Calculated properties

compound & space group & system & functional & remark & result & experimental value \\
\hline
NiCu & Pm-3m, #221 & - & DFT (PBEsol) & - & ρ 9.354 g/cm^3; average nearest-neighbor distance 2.416 Å; lattice parameter along the a axis 2.789 Å; shortest Ni nearest-neighbor distance 2.416 Å & - \\
NaNiGe2O6 & C2/c, #15 & - & PBE+U & - & magnetization M 0.10 μ_B/atom & - \\
In3PAs2 & P3m1, #156 & - & PBE0 & - & theoretical Eg (direct) 1.045 eV & In3PAs2 (alloy, F-43m): band gap 0.7 eV (0 K, transmission edge and photoluminescence) \\
ZrGeSi2O8 & P2/m & +2% biaxial strain in the (100) plane, other dimensions held & DFT (PBE) & - & average electron effective mass 0.55 m_0 & - \\
CoSi2 & P-3m1, #164 & - & SCAN & doubtful: it includes the strain energy of another functional's geometry & formation energy per atom -0.06 eV/atom & CoSi2 (Fm-3m): formation enthalpy -0.356 eV/atom (298 K) \\
ordered Rb0.5Na0.5LiO & Pmn2_1, #31 & -1.2% axial strain in the [001] direction & PBE+D4 & - & hole effective mass (harmonic mean over directions) 1.865 m_0 & - \\
W2MoN3 & P-6m2, #187 & -2% axial strain in the [1-100] direction & MACE-MPA-0 (machine-learned potential) & - & strain energy 7.028 meV atom⁻¹; axial stress under uniaxial loading (tensile positive) -11.74 GPa & - \\
MgCl2 & - & 2D sheet & WC & - & ionization potential 8.23 eV & - \\
HgZnS2 & Cm & - & SevenNet-l3i5 (machine-learned potential) & without LO-TO splitting & highest optical phonon frequency at Γ 291 cm-1 & - \\
Li2BC2 & I4/mmm, #139 & - & DFT (PBE) & - & formation energy per atom 0.68 eV/atom & - \\
HfTi2NbSi8 & Amm2, #38 & (001) in-plane biaxial strain of +4.5%, no out-of-plane cell relaxation & DFT (PBEsol) & - & average nearest-neighbor distance 2.600 Å; min. Hf–1NN distance 2.753 Å; longest Hf–neighbour distance in the first coordination sphere 2.920 Å & - \\
Ag2PbSnS4 & C2/m, #12 & - & DFT-LDA & - & formation energy per atom -0.43 eV/atom & - \\
In2GaPAs2 & Imm2, #44 & - & SCAN & doubtful: it includes the strain energy of another functional's geometry & formation energy per atom -0.33 eV/atom & - \\
InB3Sb4 & R3m, #160 & - & PET-OMAD-S (machine-learned potential) & without LO-TO splitting & highest optical phonon frequency at Γ 610 cm-1 & - \\
Ba2NiCl4I2 & I4/mmm, #139 & - & MACE-MPA-0 (machine-learned potential) & - & atomic volume 35.3 Å³ per atom & - \\
PdNi & Fd-3m, #227 & - & DFT (PBEsol) & - & DOS within ~0.4 eV of EF 1.482 states/eV per atom; spin polarization P close to the Fermi level -59.94 %; maximum atom-resolved spin moment 0.809 Bohr magnetons; ΔE vs. R-3m order 8.616 meV atom⁻¹ & - \\
EuLaZn5Sn & Cmcm, #63 & - & PBE+U & - & magnetization M 0.00 μ_B/atom & - \\
PdCuAuGe & F-43m, #216 & at 5 GPa & DFT-LDA & - & atomic volume 14.2 Å³ per atom & - \\
PbFe2HfO6 & R3 & - & DFT (PBE) & doubtful & hole effective mass (harmonic mean over directions) 1.772 m_0 & - \\
B27 TiSi & - & +1.5% axial strain in the [010] direction & r2SCAN meta-GGA & without LO-TO splitting & highest optical phonon frequency at Γ 453 cm-1 & - \\
AgSbBr4 & P2/m, #10 & at 1 GPa & DFT-LDA & - & lattice parameter along the a axis 6.228 Å; b-axis lattice constant 3.987 Å; c-axis lattice parameter 6.708 Å; ρ 5.482 g/cm^3; average nearest-neighbor distance 2.735 Å & - \\
In2SbAs & Cm & R3m order & PET-OMat-S (machine-learned potential) & - & atomic volume 33.1 Å³ per atom & - \\
Mn2AsPS6 & - & sheet, +3% biaxial strain in its plane & DFT (PBEsol) & doubtful & strain energy 16.06 meV atom⁻¹; average in-plane stress (tensile positive) 2.897 N/m & - \\
Nb2TiO6 & P-3m1 & - & DFT (PBEsol) & - & atomic volume 9.8 Å³ per atom & - \\